DFT results

In experiments on unstrained Si (Fd-3m), the volume is 20.02 Å³/atom (298 K, diffraction). Calculations on hexagonal diamond silicon (+3% isotropic strain within the (10-10) plane) with WC yield a V/N of 21.3 Å³/atom.
Calculations on 9R lithium (R-3m) (+1.12% [11-20]/[0001] shear strain) with MEAM (force field) yield a strain energy of 0.035 meV per atom and a shear stress τ of 0.048 GPa.
When Al0.5In0.5P (alloy, F-43m) is measured, the smallest direct gap is 2.69 eV (film, 5 K). Calculations on InAlP2 (P3m1) with GW (G₀W₀@PBE) yield a calculated E_g (direct) of 2.353 eV.
With PET-OMAD-S+D3(BJ) (machine-learned potential), we obtain for ordered Mg0.75Zn0.25O (I4/mmm) (+1.2% isotropic strain within the (001) plane) a V/N of 9.4 Å³/atom.
With GGA-PBEsol, we obtain for Ti2Ag (I4/mmm) (+1.5% biaxial strain in the (001) plane) an electrical resistivity at 300 K of 20.9 μΩ·cm.
Calculations on HfNbC2 (R-3m) (using the HfZrC2 cell parameters) with GGA-PBEsol (remark: without LO-TO splitting) yield a top zone-centre optical mode of 636 cm-1.
With GGA-PBE, we obtain for IrCu (Pmmn) (remark: doubtful: it includes the strain energy of another functional's geometry) an E_form of 0.13 eV per atom.
Calculations on ordered Na0.25Li0.75Br (Pm-3m) with GGA-PBE yield a low-frequency dielectric constant of 37.8.
Calculations on W7Ta (P-4m2) with EAM (force field) yield a lowest q = 0 optical phonon frequency ν_opt (minus sign if imaginary) of 102.8 cm-1.
When YIn3 (Pm-3m) is measured, the volume is 24.33 Å³/atom (diffraction). Calculations on AuCu3-type YIn3 with GGA-PBE yield a V/N of 25.1 Å³/atom.
In experiments on unstrained BN (F-43m), the volume is 5.91 Å³/atom (diffraction). With GGA-PBE, we obtain for wurtzite boron nitride (-1.2% isotropic strain within the (10-10) plane) a V/N of 5.8 Å³/atom.
With PET-OMAD-S (machine-learned potential), we obtain for cubic zirconium carbide (+2.25% isotropic strain within the (001) plane) a strain energy of 20.99 meV per atom and an average in-plane normal stress (+ tensile, − compressive) of 11.12 GPa.